monoclinic ordered Ge₀.₅Si₀.₅O₂ (space group C2/m) / PBEsol / V/N 9.6 Å^3/atom
SnO2 (space group P3221) / MACE-MPA-0 (machine-learned potential) / V/N 19.3 Å^3/atom [experiment: SnO2 (P42/mnm): volume = 11.91 Å³/atom (diffraction)]
MgCdZnO3 (space group Cm) / r2SCAN / V/N 13.2 Å^3/atom
triclinic Cu2 S1 Se3 Sn1 Zn1 (space group P1) / rev-vdW-DF2 / V/N 23.1 Å^3/atom
hcp yttrium / PBEsol / V/N 31.4 Å^3/atom [experiment: volume = 33.79 Å³/atom (diffraction)]
wurtzite boron monophosphide / PBE / V/N 12.0 Å^3/atom [experiment: BP (F-43m): volume = 11.77 Å³/atom (diffraction)]
rhombohedral Pb1 S1 Se1 Sn1 (space group R3m) / PBEsol / V/N 26.9 Å^3/atom
monoclinic ordered SnSe₁.₂₅S₀.₇₅ (space group Cm) / PBE+D3(BJ) / V/N 24.5 Å^3/atom
AuCu3-type NdPt₃ / PBEsol / V/N 17.3 Å^3/atom [experiment: volume = 16.72 Å³/atom (diffraction)]
orthorhombic Mg2 O3 Zn1 (space group Immm) / PBEsol / V/N 9.5 Å^3/atom
tetragonal ordered Ba₀.₅Sr₀.₅Zr₀.₅Ti₀.₅O₃ (space group I4̄) / SevenNet-0 (machine-learned potential) / V/N 13.8 Å^3/atom
tetragonal Al2 Rh1 Ru1 (space group P4/mmm) / PET-MAD-S 1.6 (machine-learned potential) / V/N 13.2 Å^3/atom
monoclinic Cr3 Fe4 (space group C2/m) / SevenNet-0 (machine-learned potential) / V/N 11.3 Å^3/atom
monoclinic ordered ZrMo₁.₅W₀.₅N₃ (space group Cm) / PET-MAD-S 1.6 (machine-learned potential) / V/N 10.9 Å^3/atom
monoclinic Mg2 Zn1 (space group C2/c) / PBE / V/N 19.6 Å^3/atom
rhombohedral ordered In₀.₅Al₀.₅As₀.₁₂₅P₀.₃₇₅Sb₀.₅ (space group R3m) / PBE / V/N 28.6 Å^3/atom
orthorhombic Ag3 Au1 (space group Pmmn) / PET-OMat-S (machine-learned potential) / V/N 17.8 Å^3/atom
monoclinic Ga2 In1 O6 Sc1 (space group Cm) / MACE-MPA-0+D3(BJ) (machine-learned potential) / V/N 11.9 Å^3/atom
Sc2Ti2O7 (space group C2/m) / PBEsol / V/N 13.0 Å^3/atom
tetragonal Al1 Se2 Tl1 (space group I4/mcm) / rev-vdW-DF2 / V/N 26.6 Å^3/atom
orthorhombic ordered CdS₀.₅Te₀.₅ (space group Pmn2₁) / PBEsol / V/N 29.1 Å^3/atom
monoclinic ordered Na₀.₂₅Li₀.₇₅Ge₂N₃ (space group Cm) / PBEsol / V/N 11.4 Å^3/atom
trigonal Al2 As1 Ga1 Sb2 (space group P3m1) / PET-OMat-S+D3(BJ) (machine-learned potential) / V/N 26.8 Å^3/atom
trigonal GdScO₃ (gadolinium scandium oxide) (space group P3̄m1) / MACE-MPA-0 (machine-learned potential) / V/N 12.9 Å^3/atom [experiment: GdScO3 (Pnma): volume = 12.47 Å³/atom (diffraction)]
orthorhombic Hf1 Pd1 Si1 (space group Pnma) / r2SCAN / V/N 16.0 Å^3/atom [experiment: volume = 16.05 Å³/atom (diffraction)]
In4AsP3 (space group Cm) / PBE / V/N 27.0 Å^3/atom
monoclinic Al1 Cu1 Sb4 Te8 (space group C2/m) / rev-vdW-DF2 / V/N 29.5 Å^3/atom
triclinic Hf1 O12 Si3 Ti2 (space group P1) / PBEsol / V/N 16.3 Å^3/atom
monoclinic C5 N1 Nb3 Ta3 (space group Pm) / PBE / V/N 12.0 Å^3/atom
rhombohedral ordered Zn₀.₅Cd₀.₅Ge₀.₅Si₀.₅O₃ (space group R3) / MACE-MPA-0 (machine-learned potential) / V/N 10.7 Å^3/atom
Au (space group Fm-3m) / WC / V/N 17.1 Å^3/atom [experiment: volume = 16.96 Å³/atom (diffraction)]
hexagonal MnSb (manganese monoantimonide) (space group P6₃/mmc) / SevenNet-0 (machine-learned potential) / V/N 20.3 Å^3/atom [experiment: volume = 21.57 Å³/atom (diffraction)]